First-principles data

1. BaPb2Bi2Sb2 (#166): r2SCAN D_calc 7.74 g/cm³, energy above the lowest-energy combination of other phases 3 meV atom⁻¹, E_coh 2.91 eV/atom, D(EF) 0.03 per eV per atom
2. SrMg2In2N4 (#8): r2SCAN static εr 18.6
3. Ti(SCN)2Cl2 (#13): r2SCAN+D4 D_calc 1.89 g/cm³, energy above the lowest-energy combination of other phases 199 meV atom⁻¹
4. LaAgO2 (#14): r2SCAN hole effective mass in the heaviest direction 2.45 m_e, energy separation between the highest and second-highest valence bands at the VBM k-point 1.09 eV, minimum interband spacing to the next-higher band over near-edge electron states 1.41 eV, minimum splitting between the top two valence bands near the VBM 0.86 eV
5. Zr4RuRh (#97): r2SCAN formation energy per atom -0.49 eV/atom
6. ScIrSn (#189): r2SCAN minimum plasma frequency over polarization directions 2.95 eV, integrated solar absorptance A_sol of an optically flat surface 52 %, negative of the ratio of the real to the imaginary part of the permittivity at 633 nm 0.00, spectral reflectance at 633 nm 45 %, visible light transmission (VLT) at 10 nm film thickness 23 %, ΔR between polarizations at 633 nm 1 points
7. BaAcTl2 (P4/mmm): r2SCAN formation energy per atom -0.48 eV/atom
8. Na2BaSiO4 (I-42m): PBEsol piezoelectric coefficient e33 along the direction of its maximum 0.24 C m⁻², highest longitudinal piezoelectric charge constant 7.4 pC/N, maximum longitudinal piezoelectric voltage coefficient 57.6 mV m/N, largest shear piezoelectric strain constant 43.7 pC/N, dh 0.0 pC/N, maximum electromechanical coupling coefficient k_t² 0.4 %
9. Li2CuBN2 (#139): HSE06 theoretical bandgap 2.05 eV
10. Cs2AuOH (#11): HSE06 theoretical bandgap 3.10 eV
11. Ca5As3 (#193): r2SCAN+rVV10 D_calc 3.40 g/cm³, energy above the lowest-energy combination of other phases -29 meV atom⁻¹, E_coh 3.86 eV/atom, D(EF) 0.06 per eV per atom; vs experiment: density 3.42 g/cm³ (Mn5Si3 type, X-ray density)
12. wurtzite ammonium fluoride: optB86b-vdW average volume per atom 10.2 Å3/atom; vs experiment: volume 10.17 Å³/atom (diffraction)
13. NaCu2TaSe4 (#111): r2SCAN+rVV10 formation energy per atom -0.70 eV/atom
14. Li3Sc(BO3)2 (C2): r2SCAN magnetic moment per atom 0.00 μ_B/atom
15. Na3Cu3P2 (R-3m): r2SCAN+rVV10 average volume per atom 18.0 Å3/atom
16. Y4P3 (Pm-3m): r2SCAN room-temperature resistivity 65.6 μΩ·cm